Task: estimate the r2SCAN result for Y5Bi2O6F9 (Aem2).
Answer: atomic volume 14 A^3/atom

Task: estimate the HSE06 result for Mg5Si2N6 (C222).
Answer: atomic volume 10 A^3/atom

Q: What does r2SCAN give for Ti4C2ON (R-3m)?
A: The atomic volume is 10 A^3/atom.

Task: estimate the r2SCAN result for CuS (R-3m).
Answer: atomic volume 17 A^3/atom
As measured, CuS (P63/mmc) has a volume of 16.97 Å³/atom (diffraction).